DFT results

W2MoS4Te2 [Cm, no. 8] by AK13 → calculated bandgap 1.18 eV
Ba5Zn4Ga [P4/mmm, no. 123], (110) facet, 8.5 Å thin film by HSE → calculated bandgap 0.00 eV
Fe3As [P63/mmc], (0001) surface, 10.5 Å film by HSE → calculated bandgap 0.00 eV
Hf2ZnN [R-3m] by HSE → calculated bandgap 0.00 eV
Ti2MoAl3, (100)-oriented slab, around 8 Å in thickness, indices relative to the ordered structure's axes by HSE → calculated bandgap 0.00 eV
KNa2CrO4 [I-42m, no. 121], (100) facet, 5.7 Å thin film by GGA-PBEsol → calculated bandgap 0.00 eV
BaRhCu2 [R3m], (11-20) surface, 8.6 Å film by HSE → calculated bandgap 0.00 eV
MnFeNi2 [R3m] by GGA-PBEsol (remark: doubtful) → calculated bandgap 0.00 eV
AcHO2 [P21/m, no. 11], (100) facet, 17.3 Å thin film by GGA-PBEsol → calculated bandgap 2.94 eV
Fe2Pt3Ni [P4/mmm, no. 123], (101) facet, 10.4 Å thin film by HSE → calculated bandgap 0.00 eV
Sc2Rh3Ga [P-3m1, no. 164], (10-10) facet, 11.4 Å thin film by GGA-PBEsol → calculated bandgap 0.00 eV
Ti3AuAl2 [P4/mmm, no. 123], (110) facet, 6.0 Å thin film by HSE → calculated bandgap 0.00 eV
β-CuCNS [R3m] by evGW@r2SCAN → calculated bandgap 3.69 eV [measured: band gap = 3.6 eV (beta, hexagonal (rhombohedral), powder, UV-visible absorption)]
CaMg2Hg3O6 [C2/m] by revPBE0 → calculated bandgap 4.30 eV
Hf3Si2 [P4/mbm] by MS2 → calculated bandgap 0.00 eV
ScPd2Cu, (100)-oriented slab, film thickness ca. 10 Å, Miller indices {110} in the underlying tetragonal lattice, Mn substitution at the outermost Cu positions by GGA-PBEsol → calculated bandgap 0.00 eV